Ac2 O7 Pt2 (Fd-3m); r2SCAN meta-GGA; volume per atom: 14 A^3/atom
Cr1 Li4 O8 V3 (R-3m); r2SCAN+U; volume per atom: 9 A^3/atom
Bi1 I1 O2 Sr1 (Pnma); r2SCAN+rVV10; volume per atom: 23 A^3/atom [experiment: Bi1 I1 O2 Sr1 (Cmcm): volume = 22.80 Å³/atom (diffraction)]
Ag3 Na1 S8 Sc4 (R-3m); HSEsol; volume per atom: 19 A^3/atom
As2 Ga1 In2 Li1 Se2 (P-4m2); r2SCAN+rVV10; volume per atom: 25 A^3/atom
CdZnTeSe (R3m); r2SCAN+rVV10; volume per atom: 28 A^3/atom
Ge4 K7 Na3 S17 Zn4 (P-43m); HSE06 hybrid DFT; volume per atom: 26 A^3/atom
Hf4 Mo2 N1 O1 Zr2 (I4/mmm); r2SCAN meta-GGA; volume per atom: 17 A^3/atom
As3 Ga7 Ge1 S4 (R3m); r2SCAN+rVV10; volume per atom: 22 A^3/atom
K4Ga3AlO8 (Pca21); r2SCAN meta-GGA; volume per atom: 15 A^3/atom
I1 In1 Te1 (Pmmn); optB86b-vdW; volume per atom: 39 A^3/atom [experiment: I1 In1 Te1 (P21/c): volume = 38.96 Å³/atom (diffraction)]
K2 Sb1 (R-3m), no spin; r2SCAN meta-GGA; volume per atom: 41 A^3/atom
HgWAsPSe2 (P3m1); r2SCAN+rVV10; volume per atom: 22 A^3/atom
CsSnBi (Imm2); r2SCAN meta-GGA; volume per atom: 44 A^3/atom
Bi2ZrO4F2 (P21/c); HSE06 hybrid DFT; volume per atom: 14 A^3/atom
C2 Si1 (P43212); r2SCANh; volume per atom: 8 A^3/atom
Be1 Ge1 Pt1 (F-43m); r2SCAN meta-GGA; volume per atom: 15 A^3/atom
C49 HfSi2 (Cmcm); r2SCAN meta-GGA; volume per atom: 16 A^3/atom [experiment: volume = 16.23 Å³/atom (diffraction)]
C3 Cl2 Li6 (Pbca); HSE06 hybrid DFT; volume per atom: 13 A^3/atom
Sm2Ge2O7 (Fd-3m); r2SCAN meta-GGA; volume per atom: 12 A^3/atom
ordered ZnTe0.75Se0.25 (P-43m); r2SCAN+rVV10; volume per atom: 27 A^3/atom
ErCoSi (Pnma); r2SCAN meta-GGA; volume per atom: 16 A^3/atom
Ca3ZnO (Pm-3m); r2SCAN meta-GGA; volume per atom: 22 A^3/atom
O8 Pt2 Sn1 Zn2 (Pnnm); r2SCAN meta-GGA; volume per atom: 12 A^3/atom
ScCo4In (F-43m); r2SCAN meta-GGA; volume per atom: 14 A^3/atom
Al2 F9 In1 (P321); r2SCAN meta-GGA; volume per atom: 12 A^3/atom
alpha-BiB3O6 (C2); r2SCAN meta-GGA; volume per atom: 11 A^3/atom [experiment: volume = 11.13 Å³/atom (diffraction)]
RhSn3 (Cmce); r2SCAN+rVV10; volume per atom: 22 A^3/atom
Fe7 O12 Ta1 (C2/m); r2SCAN meta-GGA; volume per atom: 11 A^3/atom
H1 Ni3 Ti1 (Pm-3m); r2SCAN meta-GGA; volume per atom: 10 A^3/atom
Au1 Hf1 Pd1 (I4mm); r2SCAN meta-GGA; volume per atom: 18 A^3/atom
Ba2 Ge1 Te1 (Cmcm); r2SCAN+rVV10; volume per atom: 38 A^3/atom